Within PET-OMAD-S (machine-learned potential), A15 trivanadium silicide is found to have an energy of formation of -0.52 eV/atom. Experimentally, it has a formation enthalpy of -36.9 kcal/mol (298 K). α-ThSi2-type LaSi2 (space group I41/amd) was studied in GGA-PBEsol, where its density equals 5.134 g/cm³, its mean distance to the nearest neighbour equals 2.604 Å, its lattice constant a equals 4.279 Å, its lattice constant c equals 13.79 Å and its mean distance from the La site to its 12 nearest neighbours equals 3.204 Å. Experiment gives LaSi2 (I41/amd) a density of 5 g/cm³ (tetragonal, ThSi2 type) and a = 4.28, c = 13.75 Å (C_c (ThSi2 type)). Within HSE, tetragonal ordered Sc₀.₅Ga₀.₅N (space group P4̄m2) is found to have a calculated band gap of 3.18 eV. trigonal HfAlCN (space group P3m1) was studied in GGA-PBE (remark: doubtful: the gap is so narrow that the bands may be inverted), where its hole mass (harmonic mean over directions) equals 0.242 m_e. Y2O3 (space group P-3m1) (on the lattice of La2O3) was studied in RPBE (remark: doubtful), where its mean electron mass equals 0.81 m_e. Ti (space group P6/mmm) (-0.5% biaxial strain in the (0001) plane) was studied in GFN1-xTB (tight binding), where its volume equals 18.1 Å³/atom. Experiment gives unstrained Ti (P63/mmc) a volume of 17.64 Å³/atom (diffraction). Within HSE, cubic ordered K₁.₂₅Na₀.₇₅S (space group P4̄3m) (remark: doubtful: it includes the strain energy of another functional's geometry) is found to have an energy of mixing from Na2S and K2S in the Fm-3m structure of 50.43 meV/atom. Within PBEsol on HSE06 bands + SOC, α-MgH2 (space group P42/mnm) (+0.5% uniaxial strain along [110]) is found to have an electron mobility at 300 K (mean over directions) of 219.7 cm²/(V s), an electron mobility at 300 K (along the stress) of 248.1 cm²/(V s) and an electron mobility at 300 K (across the stress, on average) of 205.5 cm²/(V s). rocksalt indium(II) telluride ((111) plane strained biaxially by -1%) was studied in GGA-PBEsol, where its lattice constant a equals 6.141 Å, its density equals 6.955 g/cm³, its mean distance to the nearest neighbour equals 3.071 Å, its shortest distance from In to its first shell of neighbours equals 3.071 Å, its longest distance from In to its first shell of neighbours equals 3.071 Å and its strain normal to the (111) plane equals 1.128 %. Experimentally, InTe (NaCl type, Fm-3m) has a = 6.154 Å (metastable, retained from high pressure, X-ray powder diffraction). Experimentally, unstrained InTe (I4/mcm) has a density of 6.29 g/cm³ (298 K). Within GGA-PBE, tetragonal TaGa₃ intermetallic (space group I4/mmm) is found to have a volume of 16.1 Å³/atom. In experiments on it, the volume is 16.05 Å³/atom (diffraction). Within r²SCAN, gray antimony (Sb) (under 2 GPa) (remark: doubtful) is found to have a density of states within about 0.2 eV of the Fermi level of 0.115 states/eV per atom. Tl2Bi2Te3Se (space group Cm) was studied in GGA-PBEsol, where its bulk modulus equals 36 GPa. Within GGA-PBE, trigonal BV₂ (space group P3̄m1) (remark: without LO-TO splitting) is found to have a top optical phonon of 649 cm-1. Within GGA-PBEsol, tetragonal TiAu intermetallic (space group P4/nmm) (keeping the TiCu lattice) is found to have a resistivity from phonons at 300 K (in the basal plane) of 7.606 μΩ cm, a resistivity from phonons at 300 K (along c) of 17.50 μΩ cm, an electron-phonon coupling constant λ of 0.192 and an electrons' mean free path at 300 K of 13.12 nm. rhombohedral GaBAs₂ (space group R3m) ((0001) plane strained biaxially by +2.4%) was studied in r²SCAN, where its volume equals 18.9 Å³/atom. trigonal CaMg₂SbAs (space group P3̄m1) (periodic 2/2 multilayer) was studied in GGA-PBEsol, where its bulk modulus equals 47 GPa. α-quartz SiO2 (space group P3121) (+1.5% biaxial strain in the (0001) plane) was studied in GW (G0W0@PBE), where its calculated smallest direct gap equals 9.135 eV. In the lab, unstrained SiO2 (P42/mnm) shows an optical gap of 8.75 eV (single crystal, 290 K, optical absorption threshold). cubic SrCd intermetallic (space group Pm3̄m) was studied in r²SCAN, where its bulk modulus equals 27 GPa. Zr3MoN4 (space group P-6m2) was studied in GGA-PBE, where its volume equals 11.6 Å³/atom. Within GGA-PBEsol, LuInO3 (space group R-3c) is found to have an elastic constant C33 of 145.0 GPa, an elastic constant C44 of 54.42 GPa, a Poisson's ratio (Hill average) of 0.331, a longitudinal speed of sound in a polycrystal of 5.026 km/s, a transverse speed of sound in a polycrystal of 2.524 km/s and an elastic Debye temperature of 351.6 K. Within GGA-PBEsol, cubic ordered Na₁.₇₅Li₀.₂₅S (space group P4̄3m) is found to have a static permittivity of 8.0. rhombohedral Ta₂AlB₆ (tantalum aluminum boride) (space group R3̄m) was studied in GGA-PBEsol, where its density of states within about 0.4 eV of the Fermi level equals 0.266 states/eV per atom, its shear modulus (Hill average) equals 174.1 GPa, its Young's modulus (Hill average) equals 429.9 GPa, its highest zone-centre vibration of the computed cell equals 939.9 cm⁻¹, its Poisson's ratio (Hill average) equals 0.235 and its longitudinal speed of sound in a polycrystal equals 7.287 km/s. Within r²SCAN, tetragonal dipotassium tetrabromopalladate (K₂PdBr₄) (space group P4/mmm) (uniaxial strain ∥ [001]: +2%) is found to have a mean electron mass of 0.80 m_e. rock-salt CaSe (space group Fm-3m) was studied in GGA-PBEsol, where its highest zone-centre vibration of the computed cell equals 198.9 cm⁻¹, its Poisson's ratio (Hill average) equals 0.228, its longitudinal speed of sound in a polycrystal equals 5.024 km/s, its transverse speed of sound in a polycrystal equals 2.984 km/s and its elastic Debye temperature equals 334.8 K.